Computed values

compound & space group & functional & result & observed \\
\hline
BaBiSe3 & P212121 & r2SCAN shifted to the HSE06 gap + spin-orbit coupling & theoretical E_onset − Eg 0.34 eV; photon energy hν at the 10 per micron onset of direct absorption 1.57 eV; direct contribution to the absorption coefficient at 589 nm 28 per μm; ideal PCE at 0.5 μm absorber thickness (direct transitions only) 20.8 % & - \\
Na2BiScS4 & P2/m & r²SCAN & hole effective mass mh* at 7° from [100] 0.39 m₀; b-axis hole mass mh,b 2.0 m₀; hole mass 7° off the ab-plane normal 3.9 m₀ & - \\
Rb4PuO5 & I4/m & r²SCAN & first-neighbor distance r(Pu–O) 2.02 Å; first-neighbor distance r(Rb–O) 2.80 Å & - \\
SrMgAu & P4/nmm & r²SCAN & average Bader charge of Sr 1.31 e; average Bader charge of Mg 1.39 e; average Bader charge of Au -2.70 e & - \\
C18H17ClO2S & P-1 & r2SCAN+rVV10 shifted to the HSE06 gap & principal index of refraction at λ = 589 nm with vibration direction 42° from c 1.71; principal refractive index at 589 nm (44° from b) 1.87; index of refraction at 589 nm along a principal axis tilted 29° from a 2.01 & - \\
La6Sn2BiSe3 & C2/m & r2SCAN+rVV10 & average volume per atom 32 A^3/atom & - \\
Ta3NiB7 & Cmcm & r²SCAN & Im ε_inter at ħω = 0.5 eV 74; Im ε_inter at ħω = 0.75 eV 45; Im ε_inter at ħω = 1 eV 34; Im ε_inter at ħω = 1.25 eV 31; Im ε_inter at ħω = 1.5 eV 31; Im ε_inter at ħω = 2 eV 26 & - \\
Y2Mo3O12 & Pba2 & r²SCAN & average volume per atom 17 A^3/atom & volume = 16.54 Å³/atom (293 K, diffraction) \\